Simulation summary

1. Sn4Ge2Se3Te3 (space group P2/m): DFT (PBEsol) cell volume per atom 26.9 Å³ per atom
2. Ni6PbTi (space group P4/mmm): BLYP cell volume per atom 13.5 Å³ per atom
3. Al4As3Ga2Sb3 (space group P3m1): GAM incompressibility 49 GPa
4. Rb2PbHfSe4 (space group P2/m), on the lattice of K2PbHfSe4: DFT (PBEsol) Debye temperature (elastic) 218.5 K
5. CoCuF6Rh (space group P312), parallel magnetic moments: DFT (r2SCAN) total magnetic moment per atom 0.33 μB per atom
6. CoCu2I4 (space group Fmm2): DFT-LDA total magnetic moment per atom 0.00 μB per atom
7. AuY (space group Cmcm): PET-OMat-S (machine-learned potential) cell volume per atom 24.0 Å³ per atom [measured: AuY (Pm-3m): volume 22.54 Å³/atom (diffraction)]
8. BiCsInLi (space group R3m): DFT (PBEsol) cell volume per atom 36.1 Å³ per atom
9. Co5In2Ni (space group R3m), -1% biaxial strain in the (10-10) plane: PET-OMat-S (machine-learned potential) cell volume per atom 13.7 Å³ per atom
10. O3PbSn (space group I4/mcm), (001) in-plane biaxial strain of +1.5%: PET-MAD-S 1.6 (machine-learned potential) E(ε) − E(0) 4.730 meV/atom, mean in-plane stress σ∥ (positive = tensile) 3.650 GPa
11. PZr (space group P63/mmc), constrained to the NpP lattice: DFT (PBEsol) mean density of states in a window of roughly ±0.2 eV centred on EF 0.565 states/eV per atom, avg. Fermi velocity vF 4.272 10⁵ m/s
12. FeLaO3 (space group P4mm): rev-vdW-DF2 maximum spin magnetic moment on a single atom 3.429 μB, median photon energy of the optical transitions 1.400 eV [measured: FeLaO3 (orthorhombic perovskite, Pnma): ordered moment 3.9 μB (for Fe)]